First-principles data

Within LDA, Sr3MgIrO6 [R-3c] is found to have a volume of 13 Å³ per atom.

CuAu-type NiPt was studied in GGA-PBE, where its volume equals 13 Å³ per atom.

Pb4SnSe5 [R-3m] was studied in GGA-PBE, where its volume equals 30 Å³ per atom.

AlIn3N4 [Pm-3m] was studied in GGA-PBEsol, where its volume equals 12 Å³ per atom.

Within GGA-PBEsol, monoclinic aluminum indium gallium phosphide (AlIn2Ga3P6) [Cm] is found to have a volume of 22 Å³ per atom.

Within WC, trigonal ZnSiN2 [P3m1] is found to have a volume of 10 Å³ per atom.

orthorhombic PtSi was studied in PET-MAD-S 1.6 (machine-learned potential), where its volume equals 15 Å³ per atom. Measurements on it find a volume of 14.95 Å³/atom (diffraction).

Within GGA-PBEsol, orthorhombic MoWSi2O8 [Immm] is found to have a volume of 9 Å³ per atom.